With MACE-MPA-0 (machine-learned potential), we obtain for CaSr2I6 (P-62m) a mean atomic volume of 38 Å^3/atom.
With MS-B86bl, we obtain for AlRu3Ti2 (P4/mmm) ((001) biaxial strain, ε = +3.6%) a mean atomic volume of 15 Å^3/atom.
With hybrid DFT (HSE06), we obtain for inverse perovskite SnCa3O a mean atomic volume of 22 Å^3/atom. Measurements on it find a volume of 22.59 Å³/atom (diffraction).
Calculations on beta-Ga2O3 (uniaxial strain ∥ [010]: -2%) with PET-MAD-S 1.6 (machine-learned potential) yield a mean atomic volume of 10 Å^3/atom. When unstrained Ga2O3 (C2/m) is measured, the volume is 10.44 Å³/atom (273 K, diffraction).
With DFT (r2SCAN), we obtain for KCsSb2STe2Se (P1) a mean atomic volume of 40 Å^3/atom.
With r2SCAN+D4, we obtain for CsBrF6 (R-3m) a mean atomic volume of 18 Å^3/atom. Experiment gives CsBrF6 (R-3) a volume of 17.48 Å³/atom (diffraction).
Calculations on CaMgSi (F-43m) with PBEsol+D3 yield a mean atomic volume of 24 Å^3/atom. In the lab, CaMgSi (Pnma) shows a volume of 22.68 Å³/atom (100 K, diffraction).
With DFT (r2SCAN), we obtain for Al2PAs (P-4m2) (at a pressure of 2 GPa) a mean atomic volume of 21 Å^3/atom.
Calculations on ScHfAl (P4/nmm) with SOGGA yield a mean atomic volume of 21 Å^3/atom.
Calculations on TiTe4 (P4/mcc) with DFT (r2SCAN) yield a mean atomic volume of 30 Å^3/atom.
With MACE-MPA-0 (machine-learned potential), we obtain for Pb3SiO6 (R-3) a mean atomic volume of 13 Å^3/atom.
Calculations on Na2KP (Pmmn) ((001) biaxial strain, ε = +1.5%) with DFT (r2SCAN) yield a mean atomic volume of 28 Å^3/atom.
Calculations on PdSrCl4 (I4/mcm) with HSEsol yield a mean atomic volume of 25 Å^3/atom.
Calculations on AlGa3PAs3 (P3m1) with hybrid DFT (HSE06) yield a mean atomic volume of 22 Å^3/atom.
With HISS, we obtain for W2V5Hf (I4/mmm) a mean atomic volume of 15 Å^3/atom.
With HISS, we obtain for MnZr2Ta (Immm) a mean atomic volume of 18 Å^3/atom.
With hybrid DFT (HSE06), we obtain for ZnHgMgTe3 (Imm2) a mean atomic volume of 33 Å^3/atom.
With DFT (LDA), we obtain for Ca3Se2Te (P-3m1) (at a pressure of 1 GPa) a mean atomic volume of 26 Å^3/atom.
Calculations on Hg3CdSb4As4 (R3m) with PET-OMat-S (machine-learned potential) (remark: doubtful: it relaxed to a cell whose proportions differ from the given one's by over 8%) yield a mean atomic volume of 30 Å^3/atom.
Calculations on InScN2 (Pmmm) with DFT (r2SCAN) yield a mean atomic volume of 12 Å^3/atom.
With DFT-PBEsol, we obtain for Ga2ZnZr (P4/mmm) (at a pressure of 1.5 GPa) a mean atomic volume of 16 Å^3/atom.
Calculations on LaNi3Cu2 (P6/mmm) (-2.4% biaxial strain in the (0001) plane) with DFT (r2SCAN) yield a mean atomic volume of 14 Å^3/atom.
Calculations on AlAuNi2 (P4/mmm) with OFR2 yield a mean atomic volume of 13 Å^3/atom.
Calculations on Zn2SnPbSb4 (I-4) (at 3 GPa) with optPBE-vdW yield a mean atomic volume of 32 Å^3/atom.
With DFT (r2SCAN), we obtain for Zr3O (R-3c) a mean atomic volume of 18 Å^3/atom. Measurements on Zr3O (R-3c) find a volume of 17.83 Å³/atom (diffraction).
With PET-MAD-S 1.6 (machine-learned potential), we obtain for Cd5Be3S8 (R3m) a mean atomic volume of 21 Å^3/atom.
Calculations on ZnRh2Ge (P4/mmm) with HSE12s yield a mean atomic volume of 13 Å^3/atom.
Calculations on In4AsSb3 (I-42m) with PET-OMat-S (machine-learned potential) yield a mean atomic volume of 35 Å^3/atom.
With DFT (r2SCAN), we obtain for SrTe (P63/mmc) a mean atomic volume of 38 Å^3/atom.
Calculations on GaBr2I (P-1) (at a pressure of 6 GPa) with HSE06+D3 yield a mean atomic volume of 27 Å^3/atom.
With SevenNet-l3i5 (machine-learned potential), we obtain for PtNi (R-3m) (+1% biaxial strain in the (11-20) plane) a mean atomic volume of 14 Å^3/atom.
Calculations on Zn3Cd2MgTe6 (P3m1) with DFT (r2SCAN) yield a mean atomic volume of 32 Å^3/atom.